Calculated properties

Sb₂Se₂Te [R3̄m], biaxially strained by +2% in the (0001) plane / GW (G₀W₀@PBE) / computed Eg (direct): 0.269 eV
SnGeSi₆ [R3m] / PET-MAD-S 1.6 (machine-learned potential) / C44: 40.85 GPa / Poisson's ratio (Voigt–Reuss–Hill average): 0.256 / calculated Vickers hardness (empirical relation): 6.824 GPa / polycrystalline longitudinal sound velocity: 6.381 km s⁻¹ / polycrystalline shear wave velocity: 3.655 km s⁻¹ / Debye temperature (elastic): 430.9 K
LuSc₃Ga₂Al₂O₁₂ [R3] / r²SCANh / computed Eg (direct): 5.968 eV
Lu2Si2O7 [Fd-3m], on the lattice of Lu2Ti2O7 / GGA-PBEsol / mean distance to the closest neighbouring atom: 1.972 angstrom / mean distance between the silicon site and the 6 closest atoms: 1.902 angstrom
rhombohedral In₂O₃ / HSE06@PBE / computed band gap Eg: 2.6 eV [experiment: optical gap = 3.7 eV (corundum (α))]
CuAlCr₄S₈ [F4̄3m], biaxially strained by +1.5% in the (001) plane / GGA-PBE / cell volume per atom: 18 Å³ per atom
Cu [Fm3̄m] / GFN1-xTB (tight binding) / bulk modulus B0: 72 GPa [experiment: bulk modulus = 137.8 GPa]
Mg3ZnO4 [P3m1], -3% biaxial strain in the (11-20) plane / GGA-PBEsol / computed Eg (direct): 2.134 eV
Sn₃TeSe₅ [P3m1], lattice parameters set to Pt₃TeSe₅ values / optB88-vdW / computed band gap Eg: 0.0 eV
Ti₂Al₃C₄ [P6₃/mmc], biaxially strained by -0.5% in the (112̄0) plane / PET-MAD-S 1.6 (machine-learned potential) / cell volume per atom: 11 Å³ per atom
NbZrGe₂O₈ [I4̄m2] / GGA-PBE / cell volume per atom: 12 Å³ per atom
Hg₂SSe [P4̄m2], +1% axial strain in the [001] direction / GGA-PBE (remark: without LO-TO splitting) / top zone-centre optical mode: 212 cm⁻¹
TaNb₂CN₂ [Immm], +0.5% axial strain in the [010] direction / GGA-PBEsol / a-axis length: 3.116 angstrom / unit-cell edge length b: 4.420 angstrom / cell length c: 9.343 angstrom / density: 10.50 g/cm³ / mean distance to the closest neighbouring atom: 2.178 angstrom / minimum distance from C to its nearest neighbors: 2.166 angstrom
CuInSi [I4mm] / LDA / computed band gap Eg: 0.0 eV
ZrSiC2 [R3m], +0.8% uniaxial strain along [0001] / GGA-PBE / computed band gap Eg: 1.0 eV
Cd2SSe [R3m], +0.5% biaxial strain in the (0001) plane / GGA-PBEsol / lowest zone-centre optic mode frequency (negative when imaginary): 38.24 cm⁻¹
Na₃LiCr₂O₆ [C2/m] / PBE+U / net magnetization: 0.3 μB/atom
half-Heusler TiNiSi, lattice parameters set to VNiSi values / GGA-PBE / computed band gap Eg: 0.9 eV
CeLaZn₄ [Imm2], biaxially strained by +0.75% in the (001) plane / MACE-MPA-0 (machine-learned potential) / strain energy per atom: 0.521 meV per atom / half-trace of the in-plane stress tensor (compression negative): 0.498 GPa
GaN [R3̄m] / r²SCAN / cell volume per atom: 12 Å³ per atom [experiment: GaN (P63mc): volume = 11.52 Å³/atom (diffraction)]
Ga₇Sb₄As₃ [R3m] / LDA / computed band gap Eg: 0.0 eV
TaNbCN [P6̄], +1% axial strain in the [0001] direction / PET-OMat-S (machine-learned potential) / strain energy per atom: 1.785 meV per atom / applied uniaxial stress (σ > 0 for tension): 4.987 GPa
Cu₂Sb [P4/nmm] / r²SCAN / D(E) averaged from about 0.2 eV below to about 0.2 eV above EF: 0.277 states/eV per atom
SiCO₄ [P2₁] / RPBE+D3 (remark: doubtful: it includes the strain energy of another functional's geometry) / ΔHf: -1.6 eV atom⁻¹
Sr₃Ca₃Au₂ZnHg [Amm2], biaxially strained by -2.4% in the (001) plane / GGA-PBEsol / a-axis length: 4.241 angstrom / unit-cell edge length b: 11.47 angstrom / cell length c: 12.04 angstrom / density: 5.914 g/cm³ / mean distance to the closest neighbouring atom: 3.119 angstrom / minimum distance from Au to its nearest neighbors: 2.936 angstrom
L10 NiCu / PET-OMat-S (machine-learned potential) / ΔHf: 0.0 eV atom⁻¹
delta3-MoN / MACE-MPA-0 (machine-learned potential) / cell volume per atom: 10 Å³ per atom [experiment: volume = 10.01 Å³/atom (diffraction)]
GeSiO₄ [Cmmm], biaxially strained by +1% in the (001) plane / GGA-PBEsol / longest O–neighbour distance in the first coordination sphere: 1.950 angstrom / strain perpendicular to the (001) plane: -0.552 %
CuBiS₂ [Pnma], -1.5% axial strain in the [100] direction / GGA-PBE / cell volume per atom: 22 Å³ per atom [experiment: unstrained CuBiS2 (Pnma): volume = 21.85 Å³/atom (diffraction)]
PbSnO2 [P4mm] / rVV10 / cell volume per atom: 20 Å³ per atom
CoAs2 [P21/c] / r²SCAN / cell volume per atom: 15 Å³ per atom [experiment: volume = 15.42 Å³/atom (diffraction)]
RbBiF4 [R-3m] / SevenNet-l3i5 (machine-learned potential) / lowest zone-centre optic mode frequency (negative when imaginary): -69.57 cm⁻¹